Calculated properties

Q: What does r2SCAN meta-GGA give for Dy₃Ga₅O₁₂ (DGG) (Ia3̄d)?
A: The density is 7.40 g/cm³ and the energy above competing phases is -46 meV/atom.
Measurements on it find a density of 7.25 g/cm³ (garnet).

Task: estimate the Boltzmann equation in PBEsol result for HfSiO₄ (hafnium orthosilicate) (I4₁/amd) (temperature: 300, grain: 20).
Answer: mean lattice thermal conductivity at 300 K by the Boltzmann equation in PBEsol 19.48 W/(m K), lattice thermal conductivity in its worst direction at 300 K by the Boltzmann equation in PBEsol 18.75 W/(m K), ratio of the best direction's lattice thermal conductivity to the worst's at 300 K by the Boltzmann equation in PBEsol 1.12, mean width of the phonons, as a share of their frequency, at 300 K by the Boltzmann equation in PBEsol 1.08 %, share of the lattice thermal conductivity that is tunnelling between modes at 300 K by the Boltzmann equation in PBEsol 1.66 % and mean lattice thermal conductivity in grains of 20 nm at 300 K by the Boltzmann equation in PBEsol 5.74 W/(m K)
In the lab, HfSiO4 (I41/amd) shows a thermal conductivity of 13.3 W/(m K) (polycrystal, 97.6% dense, 303 K, laser flash and hot disk).

Task: estimate the r²SCAN+rVV10 result for La₅Te₄I (R3̄m).
Answer: energy of formation -1.70 eV per atom

Q: What does G0W0 with spin-orbit coupling give for Na₂ZnPtO₄ (P2/c)?
A: The calculated band gap is 3.96 eV.

Task: estimate the HSE06 hybrid DFT result for Bi₃InTa₄O₁₆ (P1).
Answer: calculated least direct gap 4.33 eV, density 9.05 g/cm³ and energy above competing phases 33 meV/atom

Task: estimate the r²SCAN+rVV10 result for ZnAlAsTe (R3m).
Answer: lattice thermal conductivity along a at 300 K by the Boltzmann equation in r2SCAN 25.59 W/(m K), lattice thermal conductivity along b at 300 K by the Boltzmann equation in r2SCAN 25.59 W/(m K), lattice thermal conductivity along c at 300 K by the Boltzmann equation in r2SCAN 19.67 W/(m K), free path beyond which half of the heat is carried at 300 K by the Boltzmann equation in r2SCAN 122.3 nm, mean lattice thermal conductivity with one isotope of each element at 300 K by the Boltzmann equation in r2SCAN 24.54 W/(m K) and share of the heat-carrying phonons' scattering that is by four-phonon collisions at 300 K by the Boltzmann equation in r2SCAN 13.9 %

Q: What does r²SCAN, from the Fermi surface give for La₂TeI₂ (R3̄m)?
A: The mean plasma frequency is 2.75 eV.

Task: estimate the r²SCAN+U result for NiNb2O4(SeO3)2 (P-1).
Answer: net moment 0.00 μB per atom

Task: estimate the r2SCAN meta-GGA result for the (110) surface of Ag2CdGeTe2Se2 (C2).
Answer: surface energy 0.27 J/m²

Q: What does r2SCAN meta-GGA give for Ba₄LaO₅ (I4)?
A: The resistivity at 300 K of a square wire 8 nm wide in r2SCAN, with any correction for spin-orbit coupling is 73.2 μΩ cm, the Drude lifetime of the electrons at 300 K in r2SCAN, with any correction for spin-orbit coupling is 12.5 fs, the phonon-limited resistivity at 77 K by Ziman's formula in r2SCAN, with any correction for spin-orbit coupling is 6.20 μΩ cm, the plasma energy in r2SCAN is 2.82 eV, the rise of the phonon-limited resistivity with temperature at 300 K in r2SCAN, with any correction for spin-orbit coupling is 0.384 % per K and the ratio of the highest to the lowest resistivity by direction in r2SCAN, with any correction for spin-orbit coupling is 1.23.

Q: What does r2SCAN meta-GGA give for beta-gallium(III) oxide?
A: The energy of formation is -2.09 eV per atom.
When it is measured, the formation enthalpy is -1089.1 kJ/mol (monoclinic, 298 K).

Task: estimate the r2SCAN meta-GGA result for LiCuZrTe₃(201) surface (Pnma) (remark: perhaps lowered by a distortion).
Answer: surface energy 0.27 J/m²

Task: estimate the r²SCAN+rVV10 result for VTe (P4/nmm).
Answer: energy of formation -0.33 eV per atom

Q: What does r2SCAN meta-GGA give for CaRhO₄ (Pbcn)?
A: The largest atomic moment is 1.08 μB and the magnetisation is 0.43 T.

Task: estimate the r2SCAN meta-GGA result for Rh₃Bi₂S₂ (I2₁3).
Answer: net moment 0.00 μB per atom

Q: What does r2SCAN meta-GGA give for Zr₃GeC (Cmcm)?
A: The net moment is 0.00 μB per atom.